Computed values

We ran DFT-PBEsol on ZrAlC2 in R-3m, rhombohedral (remark: without LO-TO splitting) and found that its maximum zone-center phonon frequency (no LO-TO splitting) is 630 1/cm.

When LiNbO2 in P63/mmc (+0.75% biaxial strain in the (0001) plane) is calculated with DFT-PBEsol (remark: without LO-TO splitting), the maximum zone-center phonon frequency (no LO-TO splitting) is 695 1/cm.

We ran PET-OMAD-S (machine-learned potential) on In4P3As in P-4m2 (remark: without LO-TO splitting) and found that its maximum zone-center phonon frequency (no LO-TO splitting) is 319 1/cm.

We ran DFT-PBEsol on cubic K2CsSb (external pressure of 3 GPa) (remark: without LO-TO splitting) and found that its maximum zone-center phonon frequency (no LO-TO splitting) is 133 1/cm.

When half-Heusler CoTiSb (+2.4% (001) biaxial strain) is calculated with DFT-PBEsol (remark: without LO-TO splitting), the maximum zone-center phonon frequency (no LO-TO splitting) is 263 1/cm. In experiments on unstrained CoTiSb (half-Heusler, F-43m), the highest zone-centre phonon is 264 cm⁻¹ (300 K, Raman spectroscopy).

We ran DFT-PBEsol on antifluorite Rb2Se in Fm-3m (remark: without LO-TO splitting) and found that its maximum zone-center phonon frequency (no LO-TO splitting) is 100 1/cm.

When AlTi in P2/m, monoclinic is calculated with DFT-PBEsol (remark: without LO-TO splitting), the maximum zone-center phonon frequency (no LO-TO splitting) is 351 1/cm.

We ran DFT-PBEsol on ordered Ta0.5Nb0.5C in P-6m2, hexagonal (remark: without LO-TO splitting) and found that its maximum zone-center phonon frequency (no LO-TO splitting) is 695 1/cm.

We ran DFT (LDA) on Ni3Si in Pm-3m, cubic (remark: without LO-TO splitting) and found that its maximum zone-center phonon frequency (no LO-TO splitting) is 349 1/cm.

When D022 Al3Nb in I4/mmm, tetragonal (+2% axial strain along [110] at fixed cross-section) is calculated with DFT-PBEsol (remark: without LO-TO splitting), the maximum zone-center phonon frequency (no LO-TO splitting) is 360 1/cm.

When Hf2TiC2N in P3m1 is calculated with PET-OMAD-S (machine-learned potential) (remark: without LO-TO splitting), the maximum zone-center phonon frequency (no LO-TO splitting) is 663 1/cm.

When BiScAl2N4 in R-3m is calculated with PET-OMAD-S (machine-learned potential) (remark: without LO-TO splitting), the maximum zone-center phonon frequency (no LO-TO splitting) is 667 1/cm.